| Formula | Space group | System | Method | Remark | Result | measured |
|---|---|---|---|---|---|---|
| NiFe | C2/m | - | PBE | - | length of lattice vector a 4.359 Å; unit cell dimension b 2.515 Å; unit cell dimension c 4.382 Å; mass density 8.393 g/cm^3; average distance from each atom to its closest neighbor 2.515 Å; mean Ni–neighbor distance (12 nearest neighbors) 2.521 Å | NiFe (tetrataenite, P4/mmm): density = 8.275 g/cm³ (calculated from cell) |
| ordered Ga0.2Al0.8P0.4Sb0.6 | R3m, no. 160 | - | PBEsol | - | incompressibility 63 GPa | - |
| rutile MgF2 | - | (101) facet, slab thickness = 10.3 Å | r2SCAN | - | surface formation energy 0.92 J m-2 | - |
| AlB2-type ThAl2 | - | - | PBEsol | - | mean density of states in a window of roughly ±0.4 eV centred on EF 0.376 states/eV per atom | - |
| Pt3Se4S2 | R3 | - | LDA | - | volume 18.4 Å^3/atom | - |
| GaSc3O6 | R-3, no. 148 | Cd_Sc (site 1 of 2), 1 out of 12 | PBE | - | calculated largest eigenvalue gap in the neighborhood of the Fermi level 3.983 eV; calculated energy of the lowest unoccupied state relative to the highest occupied state 0.000 eV | - |
| ordered SrHf0.5Ti0.5O3 | Fm-3m, no. 225 | - | PBEsol+U | doubtful: the cell and its end members may not have kept one structure | alloy formation enthalpy from the Pm-3m parent compounds SrTiO3 and SrHfO3 -1.225 meV atom⁻¹ | - |
| In2GaPAs2 | P3m1, no. 156 | (11-20) facet, slab thickness = 6.3 Å | PBE | - | calculated Eg^dir 0.824 eV | - |
| ordered Mg0.5Zn0.5O | P3m1, no. 156 | - | WC | doubtful: it includes the strain energy of another functional's geometry | heat of formation -2.07 eV/atom | - |
| ordered Na0.5Li0.5Ta0.5Nb0.5O3 | C2, no. 5 | neutral Na_i, relative to the pure elements, supercell of 30 atoms | SevenNet-l3i5 (machine-learned potential) | - | ΔEf -0.18 eV | - |
| Si5C | I-4m2 | - | PBE+D3 | - | mean density of states in a window of roughly ±0.2 eV centred on EF 0.051 states/eV per atom | - |
| scheelite-type ZrGeO4 | - | - | PBE | - | length of lattice vector a 4.913 Å; unit cell dimension c 10.68 Å; mass density 5.873 g/cm^3; average distance from each atom to its closest neighbor 1.862 Å; minimum nearest-neighbour distance 1.805 Å | a = 4.866, c = 10.55 Å |
| Ge3N4 | P31c, no. 159 | S_N (site 3 of 4), 1 out of 16 | r2SCAN | - | length of lattice vector a 8.266 Å; unit cell dimension c 6.020 Å; ⟨dNN⟩ (dopant site, 3-fold coordination) 2.344 Å; relative change in volume per atom 2.951 % | - |
| SiO2 | P2_1, no. 4 | (100) facet, slab thickness = 8.7 Å | PBEsol | - | average distance from each atom to its closest neighbor 1.620 Å; separation of the film's two opposite outermost atomic planes 5.415 Å; minimum nearest-neighbour distance 1.594 Å | - |
| LiCuBr2 | P-4m2, no. 115 | freestanding sheet, 4L | rSCAN | - | electron affinity χ 3.32 eV | - |
| AlAs | - | neutral Al_i, supercell of 32 atoms, under aluminum-rich conditions | LAK | doubtful: it includes the strain energy of another functional's geometry | ΔEf 4.84 eV | - |
| PdSe2 | Pa-3, no. 205 | (001) facet, slab thickness = 9.4 Å | r2SCAN | - | WF 4.95 eV | PdSe2 (puckered pentagonal layered, Pbca): work function = 4.88 eV (film, 20 layers, Kelvin probe force microscopy) |
| ZrS2 | P6_3/mmc, no. 194 | freestanding sheet, thickness 1 layer | vdW-DF | - | electron affinity χ 5.82 eV | - |
| Cd3MgZn2O6 | P31m, no. 157 | (10-10) facet, slab thickness = 5.1 Å | HSE06@PBE | - | electron affinity χ 4.32 eV | - |
| GeSeS | I212121 | - | PBEsol | - | alloy formation enthalpy from the I-42d parent compounds GeSe2 and GeS2 3.851 meV atom⁻¹ | - |
| HfNi2Si2 | I4/mmm, no. 139 | (100) facet, slab thickness = 7.4 Å | PBEsol | - | average distance from each atom to its closest neighbor 2.339 Å; separation of the film's two opposite outermost atomic planes 6.032 Å; minimum nearest-neighbour distance 2.214 Å | - |
| WS2 | - | freestanding sheet | PBEsol | - | length of lattice vector a 3.146 Å; average distance from each atom to its closest neighbor 2.400 Å; distance between the outermost atomic planes 3.137 Å; mean W–neighbor distance (6 nearest neighbors) 2.400 Å | - |
| GeSi4C | Imm2 | (010) surface, 7.3 Å film | LDA | - | surface formation energy 1.41 J m-2 | - |
| 3R-ZrCl2 | - | - | HSE06@PBE | - | calculated Eg^dir 2.068 eV | - |